First-principles data

[r2SCAN] Zr2Cu (No. 12), at 7.5 gigapascals: volume = 18.3 Å³ per atom [measured: Zr2Cu (I4/mmm) at ambient pressure: volume 19.33 Å³/atom (diffraction)]
[WC] Ga3BP3Sb (No. 38), with the lattice vectors of Al3BP3Sb: theoretical band gap = 0.74 eV
[LDA] BaCsCO3F (No. 187): mean electronic relative permittivity = 2.569, long-wavelength refractive index (mean over directions) = 1.603, birefringence (extraordinary less ordinary index) = -0.109
[HSE06] AlSb2O4Br (P4/mmm): theoretical smallest direct gap = 2.582 eV, median energy of the optical transitions = 7.055 eV
[r²SCAN+rVV10] CaGe3S4 (No. 6), (010) in-plane biaxial strain of +2.4% (remark: doubtful: this method may have relaxed the cell to another structure than the given one; without LO-TO splitting): top optical phonon = 335 cm⁻¹
[PBEsol] ordered In0.375Ga0.625Sb (No. 160): lowest optical phonon at the zone centre (negative if imaginary) = 20.28 cm⁻¹, mean lattice thermal conductivity at 300 K = 9.486 W/(m K), lattice thermal conductivity across the c axis at 300 K = 10.19 W/(m K), lattice thermal conductivity along the c axis at 300 K = 8.069 W/(m K), mean lattice thermal conductivity at 300 K with a single isotope of each element = 9.583 W/(m K)
[PBEsol] AgBa2N (No. 160) (remark: doubtful): static permittivity = 29.3
[PBEsol] FeB-type HfSi (Pnma): density of states within about 0.2 eV of the Fermi level = 0.223 states/eV per atom, shear modulus (Hill average) = 101.1 GPa, Young's modulus (Hill average) = 251.1 GPa, Poisson's ratio (Hill average) = 0.241, longitudinal speed of sound in a polycrystal = 5.376 km/s, transverse speed of sound in a polycrystal = 3.138 km/s
[r²SCAN+D3(BJ)-ATM] 2H-CuScO2 (No. 194), -3% uniaxial deformation along [1-100], cell otherwise fixed (remark: without LO-TO splitting): top optical phonon = 773 cm⁻¹
[revTPSS] RuZrTe (No. 216): mean electron mass = 0.56 electron masses
[PET-MAD-S 1.6 (machine-learned potential)] In3PSb2 (No. 156): shear modulus (Hill average) = 22.11 GPa, Young's modulus (Hill average) = 57.54 GPa, elastic constant C11 = 80.87 GPa, elastic constant C12 = 31.82 GPa, elastic constant C13 = 29.43 GPa, elastic constant C33 = 91.71 GPa
[MS2] Zn2RhSc (No. 139): energy of formation = -0.58 eV per atom
[PBEsol] Cu3Pt (No. 139) (remark: without LO-TO splitting): top optical phonon = 242 cm⁻¹
[PBEsol] 4H-ZnS, uniaxial strain ε = -0.8% along [0001]: theoretical band gap = 2.15 eV [measured: unstrained ZnS (4H, P63mc): band gap 3.85 eV]
[PET-MAD-S 1.6 (machine-learned potential)] Cu2CdPbS4 (I-42m): energy of formation = -0.45 eV per atom
[PET-OMAD-S (machine-learned potential)] Zn2Mg2Se3Te (No. 160): volume = 25.7 Å³ per atom
[r2SCAN] eta-Sn4Au (No. 68), +3% uniaxial deformation along [100], cell otherwise fixed: mean distance to the nearest neighbour = 2.917 Å, shortest distance from Au to its first shell of neighbours = 2.917 Å, longest distance from Au to its first shell of neighbours = 2.920 Å
[PBEsol] YNaSe2 (No. 166): theoretical band gap = 1.71 eV
[rVV10] TiS2 (No. 186), (0001) in-plane biaxial strain of +2.4%: volume = 20.6 Å³ per atom [measured: unstrained TiS2 (C2/m): volume 39.12 Å³/atom (diffraction)]
[PBEsol] Cr3Si-type RhNb3, (001) in-plane biaxial strain of -0.75% (remark: without LO-TO splitting): top optical phonon = 286 cm⁻¹
[B3PW91] ordered In0.8Al0.2As (No. 119), with the lattice vectors of In4AlP5: theoretical smallest direct gap = 1.696 eV
[PET-OMat-S (machine-learned potential)] AuTa (No. 123): volume = 17.6 Å³ per atom
[PBEsol] ordered GaAs0.8Sb0.2 (No. 119): energy of formation = -0.26 eV per atom
[r2SCAN] Ba2TiSnO6 (Fm-3m): volume = 13.4 Å³ per atom